Computed values

According to PBEsol, orthorhombic RbAuSe [Cmcm, orthorhombic] (+2% biaxial strain in the (001) plane) has a mean atomic volume of 33 Å^3/atom. In experiments on unstrained RbAuSe (Cmcm), the volume is 31.76 Å³/atom (diffraction).
At the LDA level, orthorhombic TaMn₂AlB₄ [Pmmm, orthorhombic] (remark: doubtful: it includes the strain energy of another functional's geometry) shows a heat of formation of -0.5 eV atom⁻¹.
At the r²SCAN level, TaO [I-4m2] (remark: doubtful) shows a lattice parameter a of 2.799 Å and a c-axis length of 6.441 Å.
According to MS2, cubic MoMnFeZn [F4̄3m, cubic] (remark: doubtful) has a mean density of states in a window of roughly ±0.2 eV centred on EF of 0.530 states/eV per atom, a mean carrier speed at the Fermi energy of 2.380 10⁵ m/s, a spin polarization P close to the Fermi level of -9.83 % and a largest single-site spin moment (m_max) of 3.107 μB.
At the HSE06 level, trigonal SnGeSe₃ [P3̄1m, trigonal] shows a mean density of states in a window of roughly ±0.2 eV centred on EF of 0.319 states/eV per atom.
At the PBEsol level, orthorhombic TiNi₃ [Pmmn, orthorhombic] shows a mean atomic volume of 11 Å^3/atom. In experiments on TiNi3 (P63/mmc), the volume is 11.67 Å³/atom (diffraction).
At the HSE06 level, orthorhombic Al₂PSb [Ama2, orthorhombic] shows a mean atomic volume of 25 Å^3/atom.
At the SevenNet-0 (machine-learned potential) level, monoclinic BaO₆Br₂ [C2/c, monoclinic] (remark: doubtful: it relaxed to a cell whose proportions differ from the given one's by over 8%) shows a mean atomic volume of 20 Å^3/atom. Experimentally, it has a volume of 17.99 Å³/atom (diffraction).